| formula | space group | case | lab value | theory | volume [Å³/atom] |
|---|---|---|---|---|---|
| ScNbCo4 | F-43m | +1% biaxial strain in the (110) plane | - | PET-OMat-S (machine-learned potential) | 13.1 |
| Zr3MoPt2 | P4/mmm | - | - | PET-OMat-S (machine-learned potential) | 18.7 |
| PdAg4Sn | C2/m | - | - | HSEsol | 17.1 |
| Al3P2As | C222 | - | - | r2SCAN | 21.3 |
| PtSe | R3m | - | - | PBEsol | 18.8 |
| BaSb2Al2O7 | R32 | +2.4% uniaxial strain along [11-20] | - | PBEsol | 17.2 |
| BaLaZnIn3 | P3m1 | - | - | MACE-MPA-0 (machine-learned potential) | 30.4 |
| Pt2PdAl | P4/mbm | - | - | r2SCAN | 14.8 |
| Ta4Mo3 | P6/mmm | - | - | PET-OMat-S (machine-learned potential) | 17.6 |
| Ni3Ag2AuIn6 | R-3 | - | - | r2SCAN | 19.8 |
| SrNbIr2Al | I-4m2 | - | - | PBEsol+SOC | 19.7 |
| Lu2Zr2Ag | I4/mmm | - | - | PBEsol | 22.8 |
| RbSnP | R3m | - | - | PBEsol | 30.7 |
| Sc3CoAl3Ge2 | P-62m | - | - | r2SCAN+rVV10 | 16.7 |
| NaLiSeO4 | I-4 | - | - | r2SCAN | 14.7 |
| magnesium indium oxide (MgIn2O4) | R3m | - | - | PET-OMat-S (machine-learned potential) | 13.1 |
| ditungsten boride (W2B) | I4/mcm | - | volume = 12.26 Å³/atom (diffraction) | optB88-vdW | 12.4 |
| TaGaP | P4/nmm | - | - | WC | 15.8 |
| Cu2ZnSnS2Te2 | Fmm2 | at 4 GPa | - | mBEEF | 22.8 |
| ordered Sc0.75Ga0.25N | Cmmm | -1.5% biaxial strain in the (010) plane | - | PBEsol | 10.6 |
| Mo2RhNi | I4/mmm | - | - | PET-OMat-S (machine-learned potential) | 14.0 |
| Ta2W2MoN5 | P3m1 | +0.8% uniaxial strain along [0001] | - | HSE06 | 10.3 |
| Zn5S2Se3 | I-4m2 | - | - | r2SCAN | 21.4 |
| CaPt3B | P4mm | - | - | PET-OMAD-S (machine-learned potential) | 15.4 |